Simulation summary

Formula; Space group; System; lab value; Functional; Remark; Result
TlMgLi2; Fm-3m, No. 225; -; a = 6.796 Å (diffraction); DFT (PBEsol); -; cell length a 6.674 Å
amorphous InGaZnO4; -; "Ga atom (bonded to 6 O; 3.92 Å from the defect) at an O vacancy (charge 0; the missing O was bonded to 3 In and 1 Ga; nearest metals In at 1.7 Å, In at 2.2 Å, Ga at 2.2 Å, In at 2.3 Å and Ga at 3.5 Å)"; -; HSE06 on r2SCAN geometries; "such values missed their lab check; a learned potential made the glass; it may ionize in a larger cell"; C_Q(⁷¹Ga) 15.2 MHz